Within PET-OMAD-S+D3(BJ) (machine-learned potential), F2 H1 In1 (space group #123) (ε_biax = -1.6% in the (001) plane) is found to have a volume of 16 Å³ per atom.
β-TiPt was studied in MEAM (force field), where its volume equals 16 Å³ per atom. Experimentally, it has a volume of 16.26 Å³/atom (diffraction).
Al1 La2 O6 Y1 (space group #123) was studied in PET-OMat-S (machine-learned potential), where its volume equals 14 Å³ per atom.
Within PBE, Li2 Rb2 Se3 Te1 (space group #156) (at 0.5 gigapascals) is found to have a volume of 32 Å³ per atom.